Calculated properties

Compound, Symmetry, Case, Functional, Remark, Work function [eV], measured
Cu, Fm-3m, "(001) surface, 7.1 Å film", GGA-PBEsol, -, 4.70, "work function = 4.59 eV (fcc, single crystal, (001) face)"
carbon (C), R-3m, "2D slab, 3 layers", r²SCAN+rVV10, doubtful, 4.33, "C (graphene monolayer, P63/mmc): work function = 4.65 eV (monolayer, ultraviolet photoemission spectroscopy)"
TiCu2 (001), Cmcm, 4.4 Å film, GGA-PBEsol, -, 4.57, -
MnP-type nickel monosilicide (100), Pnma, 12.7 Å film, PW91, -, 4.84, NiSi (Pnma): work function = 4.84 eV
YInN2 (001), I41/amd, 4.6 Å film, GGA-PBEsol, -, 3.80, -
NbV2Si6 (001), C222, 6.5 Å film, GGA-PBE, -, 4.20, -
dithallium oxide (Tl2O), -, "neutral V_Tl defect in a sheet, 36-atom cell", r²SCAN+D3(BJ)-ATM, -, 4.96, -
ordered Ta0.5Nb0.5P2 (010), Cm, 6.5 Å film, PW91, -, 4.31, -
RhPt (10-10), R-3m, 3.9 Å film, GGA-PBEsol, -, 5.37, -
4Ha-niobium(IV) selenide, -, "2D slab, 3 layers", PBE+D3(BJ), -, 5.57, NbSe2 (P63/mmc): work function = 5.9 eV
ScCoSn (110), Fmmm, 4.6 Å film, GGA-PBEsol, -, 3.76, -
MoReS4, C2/m, "2D slab, 2 layers", PBE+D3(BJ), -, 4.41, -
HgSnSe3, P3m1, "2D slab, 2 layers", PBE+D3(BJ), doubtful, 5.90, -
TiVO4 (100), Pmn21, 3.7 Å film, GGA-PBEsol, -, 4.59, -
zirconium diphosphide (ZrP2), Pnma, "(010)-oriented surface, 3.5 Å film", GGA-PBE, -, 4.48, -
PdNi4 (10-11), R-3m, 4.5 Å film, GGA-PBE, -, 4.86, -
C40 tantalum digermanide (0001), -, 4.5 Å film, r²SCAN, -, 4.33, -
TiNb2CN2, I4mm, "(110) surface, 8.8 Å film", rev-vdW-DF2, -, 3.60, -
Zr2Ag (001), I4/mmm, 11.9 Å film, GGA-PBE, -, 3.85, -
NbMn (010), Cmmm, 9.0 Å film, GGA-PBE, -, 4.31, -
TiCoNiSi6 (100), I4mm, 7.2 Å film, GGA-PBE, -, 4.69, -
NaBi, -, "(110) film, about 12 Å thick ({100} on the underlying cubic axes), with Li for the outermost Na", GGA-PBEsol, -, 4.10, -
δ′-niobium(III) nitride (10-10), -, 10.3 Å film, GGA-PBEsol, -, 3.73, NbN (phase not stated): work function = 3.92 eV
HfTa2C3 (10-10), P-3m1, 8.3 Å film, GGA-PBEsol, -, 4.54, -